rhombohedral KInO₂ (#166), temperature: 600, bands: hse06, doping: 21 / Boltzmann transport at a constant relaxation time (r²SCAN's bands fitted to HSE06's, with spin-orbit coupling) / peak power factor with holes at 600 K for 10 fs 77.3 μW/(cm K²) / peak power factor with holes at 600 K for 10 fs along the best axis 104.5 μW/(cm K²) / ratio of the best axis's peak power factor with holes at 600 K to the worst axis's at that doping 4.5
rhombohedral WBO₃ (#167), temperature: 300, grain: 20 / Boltzmann equation in r²SCAN+U / mean width of the phonons, as a share of their frequency, at 300 K by the Boltzmann equation in r2SCAN+U 0.61 % / share of the lattice thermal conductivity that is tunnelling between modes at 300 K by the Boltzmann equation in r2SCAN+U 0.88 %
trigonal CuAu₂TaTe₄ (#144) / perturbation theory (r²SCAN) / electronic permittivity, as AMSET was given it 9.0
cubic ScHf₃Ni₂ (#227) / r2SCAN / bulk modulus 111 GPa
tetragonal LaB₂C₂ (#127) / r2SCAN / volume 11.6 Å³ per atom [expt.: volume = 11.55 Å³/atom (diffraction)]
ScMgPt2 (Fm-3m) / r2SCAN / shear modulus 28 GPa / Young's modulus 78 GPa
Ni3Ti-type ZrPt₃ / r²SCAN+rVV10 / density 17.43 g/cm³ / energy above competing phases -145 meV/atom / cohesive energy 7.20 eV/atom / states at Fermi level 0.106 per eV per atom
Ni3Be5 (Im-3m), spin-orbit: if heavy / r2SCAN / logarithmic mean energy of the phonons that couple 27.6 meV / product of λ and the phonons' mean square energy in r2SCAN, with any correction for spin-orbit coupling 524 meV²
orthorhombic NiTa₂O₆ (#60) / r²SCAN, with HSE06's ε∞ / highest vibration at Γ, with the longitudinal shift 873 cm⁻¹ / largest principal refractive index 2.23
rutile-type ZrO₂ / HSE06 / calculated least direct gap 5.23 eV [expt.: ZrO2 (monoclinic, P21/c): smallest direct gap = 5.3 eV (electron energy loss spectroscopy)]
tetragonal AgGaSi₂P₄ (#82) / r2SCAN / volume 19.5 Å³ per atom
LiTi3Pd2O (Fd-3m) / r2SCAN / spin polarisation of the current, negative for the minority spin -8 % / lowest plasma frequency of any direction 1.82 eV / highest plasma frequency of any direction 1.82 eV / resistivity times mean free path 24.1 10⁻¹⁶ Ω m² / resistivity times mean free path, along the best axis 24.1 10⁻¹⁶ Ω m² / resistivity times mean free path, along the worst axis 24.1 10⁻¹⁶ Ω m²
tetragonal BeSnN₂ (#122) / r²SCAN+rVV10 / volume 10.9 Å³ per atom
rhombohedral Na₄CoGa₃O₈ (#166), (022̄1) face, without spin polarization / r²SCAN+rVV10 / surface energy 1.43 J/m²
weberite-type Ag₂Te₂O₇ / r2SCAN / volume 12.9 Å³ per atom
cubic HfTi₃Ir₄SnSb₃ (#215) / r2SCAN / net magnetic moment 0.00 μB per atom